compound	space group	case	functional	result	measured
AlTaO4	P2/c	-	GGA-PBEsol	lowest zone-center optical phonon frequency (negative if imaginary) 121.4 cm^-1; mean high-frequency relative permittivity 4.645; zero-frequency electronic refractive index (directional average) 2.155	-
PdCo3	Pmmm	-	EAM (force field)	lowest zone-center optical phonon frequency (negative if imaginary) 113.4 cm^-1	-
LuGaAl2O6	R3	-	GGA-PBEsol	lowest zone-center optical phonon frequency (negative if imaginary) 146.6 cm^-1	-
cubic BaZrO3	Pm-3m	+2.4% biaxial strain in the (110) plane	PET-MAD-S 1.6+D3(BJ) (machine-learned potential)	lowest zone-center optical phonon frequency (negative if imaginary) 78.60 cm^-1	-
rock salt CeO	-	-1.5% biaxial strain in the (111) plane, other dimensions held	GGA-PBEsol	lowest zone-center optical phonon frequency (negative if imaginary) 397.7 cm^-1	-
Cd2Zn2Se3Te	Pmm2	+3.6% shear strain between [001] and [010]	GGA-PBE	lowest zone-center optical phonon frequency (negative if imaginary) 38.32 cm^-1	-
cristobalite-like BPO4	-	-3% biaxial strain in the (001) plane, other dimensions held	GGA-PBE	lowest zone-center optical phonon frequency (negative if imaginary) 238.9 cm^-1; mean high-frequency relative permittivity 2.665; zero-frequency electronic refractive index (directional average) 1.632; refractive index difference n_e − n_o 0.013	unstrained BPO4 (I-4): size of the birefringence = 0.0052 (at 1014 nm); unstrained BPO4 (high-cristobalite type, I-4): refractive index = 1.597 (at 589 nm, mean index); unstrained BPO4 (tetragonal I-4): electronic permittivity = 2.7 (single crystal, in the basal plane, 300 K, FTIR reflectivity)
ZrWTe4	Pc	-	PET-MAD-S 1.6 (machine-learned potential)	lowest zone-center optical phonon frequency (negative if imaginary) 27.24 cm^-1	-
fluorite-type CoSi2	Fm-3m	+1.5% uniaxial strain along [110]	MACE-MPA-0 (machine-learned potential)	lowest zone-center optical phonon frequency (negative if imaginary) 301.6 cm^-1	-
MgO	P42/mnm	on the lattice of ZnO	BLYP	lowest zone-center optical phonon frequency (negative if imaginary) 119.9 cm^-1	-
rutile (TiO2)	-	at 12 GPa	GGA-PBE	lowest zone-center optical phonon frequency (negative if imaginary) 99.24 cm^-1; mean high-frequency relative permittivity 7.867; zero-frequency electronic refractive index (directional average) 2.805	TiO2 (rutile, P42/mnm) at ambient pressure: electronic permittivity = 7.37 (weighted mean over directions), refractive index = 2.9 (larger of the two principal indices)
HgCd3S2Se2	P3m1	+1% biaxial strain in the (0001) plane	SevenNet-l3i5+D3(BJ) (machine-learned potential)	lowest zone-center optical phonon frequency (negative if imaginary) 23.01 cm^-1	-
MgZnO2	C2/m	+3% uniaxial strain along [010]	r²SCAN	lowest zone-center optical phonon frequency (negative if imaginary) 119.8 cm^-1; mean high-frequency relative permittivity 3.854; zero-frequency electronic refractive index (directional average) 1.963	-
MgSnN2	R3m	+3% uniaxial strain along [0001]	GGA-PBE	lowest zone-center optical phonon frequency (negative if imaginary) 121.7 cm^-1	-
Y3GaN4	P3m1	-	GGA-PBE	lowest zone-center optical phonon frequency (negative if imaginary) 85.57 cm^-1	-
La2SbF2Cl	P4mm	-	PET-MAD-S 1.6 (machine-learned potential)	lowest zone-center optical phonon frequency (negative if imaginary) 57.73 cm^-1	-